Simulation summary

We ran r2SCAN+U on GdCrO3 (space group Pnma, No. 62) and found that its computed minimum direct band gap is 2.99 eV. When GdCrO3 (Pnma) is measured, the optical gap is 3.21 eV (from a Tauc plot for a direct gap, at an unstated temperature, by diffuse reflectance, on a powder).

When EuCrPoO6 (space group P-31c, No. 163) is calculated with HSE06, the computed minimum direct band gap is 1.76 eV.

When RhTeCl (space group C2/m, No. 12) is calculated with HSE06, the computed minimum direct band gap is 1.73 eV, the computed band gap in the presence of spin-orbit coupling is 1.63 eV and the computed spin-orbit-corrected direct band-gap energy is 1.69 eV. In experiments on it, the band gap is 0.7 eV (295 K, transmission EELS excitation onset).

When Ba2UAs3 (space group C2/m, No. 12) is calculated with HSE06, the computed minimum direct band gap is 1.05 eV.